First-principles data

As measured, ThO2 (Fm-3m) has a volume of 14.63 Å³/atom (diffraction). At the DFT-PBEsol level, cotunnite-type ThO2 shows an atomic volume of 13.4 Å³ per atom. According to DFT-r2SCAN, La4TlCoO8 in Cmmm has a net magnetic moment μ of 0.16 μ_B/atom. At the DFT-PBEsol level, ThTi2O6 in #15 (uniaxial ε_[010] = +1%, ε⊥ = 0) shows a total (electronic + ionic) dielectric constant of 36.1. At the DFT-PBE level, SnTiO2S2 in #65 shows a reciprocal of the direction-averaged inverse hole effective mass of 0.961 m_e. At the DFT-PBE level, FePtPdNi in Pmmm (-2.4% biaxial strain in the (010) plane) shows a net magnetic moment μ of 1.16 μ_B/atom. At the rigid-ion Morse (force field) level, Al4MgZnO8 in F-43m (+2% biaxial strain in the (111) plane) shows an atomic volume of 9.6 Å³ per atom. At the DFT-PBEsol level, ScInAlN3 in I4mm (+1.5% biaxial strain in the (001) plane) shows a strain energy Es of 4.939 meV atom⁻¹ and a mean in-plane stress (negative in compression) of 4.749 GPa. At the PBE+D3(BJ) level, V3ZrSe6Te2 in #6 shows a density of states N(E) averaged over approximately EF ± 0.4 eV of 0.570 states/eV per atom, a spin polarization near EF of 30.23 % and a max. atomic spin moment ms of 1.252 μB. At the PBE+D3 level, InGa2AlO6 in R3 shows an average electron effective mass of 0.25 m_e. At the PET-MAD-S 1.6+D3(BJ) (machine-learned potential) level, InGaAl4As6 in #21 (ε_biax = +2.4% in the (001) plane) shows an atomic volume of 23.9 Å³ per atom. At the DFT-PBE level, CuZnO2 in Cm (at 12 GPa) shows a calculated VBM–CBM gap of 0.00 eV. Measurements on unstrained Se (grey (trigonal), P3121) find a band gap of 1.8 eV. According to DFT (LDA), Se in #152 (ε_biax = -1% in the (0001) plane) (remark: doubtful: the gap is so narrow that the bands may be crossed or inverted) has a calculated VBM–CBM gap of 0.10 eV.